DFT results

Q: What does SevenNet-0 (machine-learned potential) give for Ca4ZnCdAs4 (Cm)?
A: The shear modulus (Hill average) is 18.24 GPa, the Young's modulus (Hill average) is 47.82 GPa, the highest zone-centre vibration of the computed cell is 195.7 cm⁻¹, the energy of mixing from Ca2CdAs2 and Ca2ZnAs2 in the Cmc21 structure is 3.507 meV/atom, the Poisson's ratio (Hill average) is 0.311 and the longitudinal speed of sound in a polycrystal is 3.973 km/s.

In the lab, SiS2 (I-42d) shows a volume of 21.34 Å³/atom (diffraction).
Q: What does PET-OMat-S (machine-learned potential) give for SiS2 (I4/mcm)?
A: The volume is 18.1 Å³/atom.

Q: What does WC give for F₆Tl₂Zr (P3̄m1) (at 7.5 GPa)?
A: The theoretical smallest direct gap is 4.702 eV.

Q: What does r2SCAN give for Br₂ClHRb₄ (P2/m)?
A: The lattice constant a is 8.154 Å, the lattice constant b is 4.709 Å, the lattice constant c is 8.182 Å, the density is 3.014 g/cm³, the mean distance to the nearest neighbour is 3.269 Å and the β of the conventional cell is 109.3 °.

Q: What does HSE06 give for Al₃Fe₂Ru (P4/mmm) (remark: doubtful: it relaxed to a cell whose proportions differ from the given one's by over 8%)?
A: The net magnetic moment is 0.87 μB/atom.

Task: estimate the r2SCAN result for Al₆BaCu (P4/mmm).
Answer: resistivity from phonons at 300 K (in the basal plane) 13.93 μΩ cm, resistivity from phonons at 300 K (along c) 36.60 μΩ cm, electron-phonon coupling constant λ 0.342 and electrons' mean free path at 300 K 11.86 nm

Task: estimate the r2SCAN result for CaMgSe₂ (P4/mmm).
Answer: volume 23.6 Å³/atom

Task: estimate the r2SCAN result for AgPt (P6̄m2).
Answer: theoretical band gap 0.00 eV

Task: estimate the HSE03 result for AlCl₆K₂Li (Fm3̄m).
Answer: theoretical smallest direct gap 5.287 eV

Task: estimate the r2SCAN result for CaMg3Se4 (Cm) (at 2 GPa).
Answer: longest distance from Mg to its first shell of neighbours 2.780 Å and change in volume -10.76 %

Task: estimate the r2SCAN result for CaCl₄CsRb (I4mm) ((001) biaxial strain, ε = -1.2%).
Answer: theoretical smallest direct gap 5.833 eV

Task: estimate the DD-r2SCANH result for Al₂O₆W (P3̄1m) ((0001) biaxial strain, ε = -2.4%).
Answer: theoretical band gap 4.73 eV

Task: estimate the vdW-DF3-opt2 result for TaW5 (Cmmm) (-3.6% uniaxial strain along [001]).
Answer: density of states within about 0.2 eV of the Fermi level 0.382 states/eV per atom, energy relative to the unstrained cell 25.60 meV/atom and uniaxial stress, positive in tension -13.62 GPa

Q: What does HSE06 give for CGeSi₄ (Cm)?
A: The lowest optical phonon at the zone centre (negative if imaginary) is 112.6 cm⁻¹.

Q: What does OFR2 give for RbCdSbBr6 (P312)?
A: The formation energy is -1.18 eV/atom.

Q: What does r2SCAN+rVV10 give for S₄Se₂Sn₃ (P3m1)?
A: The density is 4.907 g/cm³, the mean distance to the nearest neighbour is 2.610 Å, the lattice constant a is 3.716 Å, the lattice constant c is 18.18 Å and the mean distance from the Sn site to its 6 nearest neighbours is 2.619 Å.